According to LDA, WTa2VC3 in R3m (remark: doubtful: it includes the strain energy of another functional's geometry) has an E_form of -0.44 eV per atom.

At the r2SCAN+SOC level, Pb2Sn2CdTe5 in P3m1 shows an E_form of -0.37 eV per atom.

According to LAK, Ba5SSe4 in Immm (remark: doubtful: it includes the strain energy of another functional's geometry) has an E_form of -2.34 eV per atom.

According to r2SCAN, Rh3CuIn4 in P4/mmm has an E_form of -0.37 eV per atom.

According to HSE06, chalcopyrite zinc tin arsenide has an E_form of -0.27 eV per atom. As measured, ZnSnAs2 (I-42d) has a formation enthalpy of -58.6 kJ/mol, or -0.152 eV/atom.

According to AM05, K4Cu3Ag in Pmm2 has an E_form of 0.42 eV per atom.

At the OFR2 level, Hg2SnGeP4 in I-4 shows an E_form of 0.01 eV per atom.

According to TM, Ga6AlAs7 in I-4m2 (remark: doubtful: it includes the strain energy of another functional's geometry) has an E_form of -0.31 eV per atom.

At the LDA level, PNO in P32 shows an E_form of -1.42 eV per atom. In the lab, PNO (alloy, I-42d) shows a formation enthalpy of -371.7 kJ/mol (298 K, high-temperature solution calorimetry in sodium molybdate melt).

According to MS2, SnSi6C in P-42m has an E_form of 0.34 eV per atom.

At the RPA@r2SCAN level, BeOsPb in I4mm shows an E_form of 0.34 eV per atom.

At the PET-MAD-S 1.6 (machine-learned potential) level, Ga3AsSb2 in P-3m1 shows an E_form of 0.03 eV per atom.

According to r2SCAN, Na5LiO6 in R32 has an E_form of -1.15 eV per atom.

According to LDA, strontium arsenide (Sr3As2) in P-3m1 has an E_form of -1.15 eV per atom. Experimentally, Sr3As2 (phase not stated) has a formation enthalpy of -147.3 kcal/mol (298 K).

At the PET-MAD-S 1.6 (machine-learned potential) level, Ag2In2Zr2TeSe5 in Pm shows an E_form of -0.85 eV per atom.

At the PET-OMat-S (machine-learned potential) level, BaPdTe in F-43m shows an E_form of -0.99 eV per atom.

At the LDA level, V2AlO in P63/mmc (remark: doubtful: it includes the strain energy of another functional's geometry) shows an E_form of -1.31 eV per atom.

According to r2SCAN, ZnTlAlSe2STe in P1 has an E_form of -0.65 eV per atom.

At the HSE06 level, ZrTiSe3Te in P3m1 (remark: doubtful: it includes the strain energy of another functional's geometry) shows an E_form of -1.30 eV per atom.

According to PET-OMat-S (machine-learned potential), Au3Cu2Sn in R32 has an E_form of 0.01 eV per atom.

At the r2SCAN level, CaYAu2Ge2 in P-3m1 shows an E_form of -0.82 eV per atom.

At the PET-OMat-S (machine-learned potential) level, C11b Ti2Pd shows an E_form of -0.46 eV per atom.

According to rev-vdW-DF2, V4CN3 in Cmm2 (remark: doubtful: it includes the strain energy of another functional's geometry) has an E_form of -1.07 eV per atom.

According to AM05, Hf2SSeTe2 in Imm2 has an E_form of -0.91 eV per atom.

At the HSE06 level, LaYRhCu in Amm2 (remark: doubtful: it includes the strain energy of another functional's geometry) shows an E_form of -0.58 eV per atom.

According to LDA, SrMg2F6 in P-31m has an E_form of -3.89 eV per atom.

At the PET-OMAD-S (machine-learned potential) level, Ga3Al2AsN2P2 in Cm shows an E_form of -0.46 eV per atom.

According to LDA, ZrAuLi in I4mm has an E_form of -0.32 eV per atom.

At the HSE06 level, BaPdSbO6 in P312 shows an E_form of -1.23 eV per atom.

According to PET-OMAD-S (machine-learned potential), MoTaV2Ge2 in P4mm has an E_form of -0.32 eV per atom.

At the LDA level, Li2TlBiO4 in I-42m (remark: doubtful: it includes the strain energy of another functional's geometry) shows an E_form of -1.56 eV per atom.

According to r2SCAN+rVV10, RuNi2Al3 in P4/mmm (remark: doubtful: it includes the strain energy of another functional's geometry) has an E_form of -0.72 eV per atom.